Simulation summary

compound & space group & functional & dE_g/dP [meV/GPa] & theoretical change in band gap per unit volumetric strain [eV] & theoretical change in the smallest direct energy gap per unit volumetric strain [eV] & bulk modulus under hydrostatic loading [GPa] & experimental value \\
\hline
OSn & Pca2$_{1}$, #29 & r2SCAN+rVV10 & -81.4 & 1.60 & -1.35 & 19.6 & OSn (P4/nmm): bulk modulus 35 GPa (powder, energy-dispersive X-ray diffraction under pressure) \\